Simulation summary

Task: estimate the r²SCAN result for ScHfSb [P4/nmm].
Answer: magnetic moment 0.0 μB per atom

Task: estimate the r²SCAN result for RbCdSb [P213] (temperature: 300).
Answer: share of the heat-carrying phonons' scattering that is by four-phonon collisions at 300 K by the Boltzmann equation in r2SCAN 8 % and free path beyond which half of the heat is carried at 300 K by the Boltzmann equation in r2SCAN 18.4 nm

Q: What does r2SCAN+rVV10 give for Mg2ZnAs2 [I-42d]?
A: The volume is 22 Å³ per atom.

Task: estimate the r2SCAN+rVV10 result for HfSnS3 [Cmc21].
Answer: hole mass in the heaviest direction 0.93 mₑ, holes' distance to the next band at their edge 0.59 eV, electrons' least distance to the next band, among the states near their edge 0.00 eV, holes' least distance to the next band, among the states near their edge 0.09 eV, distance from the electrons' edge to the other spin's 0.00 eV and distance from the holes' edge to the other spin's 0.00 eV

Task: estimate the PBEsol, for the best-conducting or the mean polarisation result for LiMg2Au [Fm-3m] (wavelength: 633, thickness: 10).
Answer: energy of the lowest plasmon for the best-conducting or the mean polarisation 2.38 eV

Task: estimate the linear response in r2SCAN result for TiTc2Si [Fm-3m].
Answer: electron-phonon coupling λ 0.69

Task: estimate the phonons alone in PBEsol, at 300 K result for Ni2BeZn [P4/mmm].
Answer: mean free path of electrons at 300 K 23.1 nm

Task: estimate the r2SCAN+rVV10 result for KNaTeS2 [Cmc21].
Answer: lowest optical vibration at Γ 65 cm⁻¹, highest vibration at Γ, with the longitudinal shift 340 cm⁻¹ and mean frequency of the polar vibrations 117 cm⁻¹

Q: What does r2SCAN+rVV10 with independent particles and HSE06's gap give for hexagonal La2O2S (gap: HSE06, wavelength: 532, thickness: 500)?
A: The spread of the onset of absorption between polarisations is 0.09 eV, the absorption coefficient at 532 nm is 0.00 per μm, the electronic permittivity by independent particles is 4.67 and the Abbe number is 27.2.
When it is measured, the electronic permittivity is 4.67.

Task: estimate the r²SCAN result for Li2Ca2MgTl5 [P4/mbm].
Answer: volume 24 Å³ per atom

Task: estimate the HSE result for double perovskite Cs2AgInF6 [Fm-3m].
Answer: electronic permittivity 2.35, lowest optical vibration at Γ 57 cm⁻¹ and highest vibration at Γ, with the longitudinal shift 491 cm⁻¹

Task: estimate the r²SCAN result for NaTlS2 [R-3m].
Answer: volume 22 Å³ per atom

Q: What does r2SCAN+U, harmonic give for AlTiO3 [Pnma]?
A: The lowest optical phonon at Γ (negative if imaginary) by r2SCAN+U is 90 cm⁻¹, the highest phonon at Γ without the LO shift by r2SCAN+U is 720 cm⁻¹, the lowest phonon among the waves that double the cell (negative if imaginary) by r2SCAN+U is 85 cm⁻¹, the most imaginary phonon (negative, or 0 if there is none) by r2SCAN+U is 0 cm⁻¹, the top of the phonon spectrum by r2SCAN+U is 784 cm⁻¹ and the mean phonon frequency by r2SCAN+U is 432 cm⁻¹.

Task: estimate the GGA-PBEsol result for Sb2SiO5 [P21/c].
Answer: volume 16 Å³ per atom

Q: What does r²SCAN give for KInCl3 [P312]?
A: The density is 2.40 g/cm³, the energy above competing phases is 58 meV/atom and the cohesive energy is 3.08 eV/atom.

Task: estimate the HSE result for NaAlTe2 [Pna21].
Answer: computed band gap 3.1 eV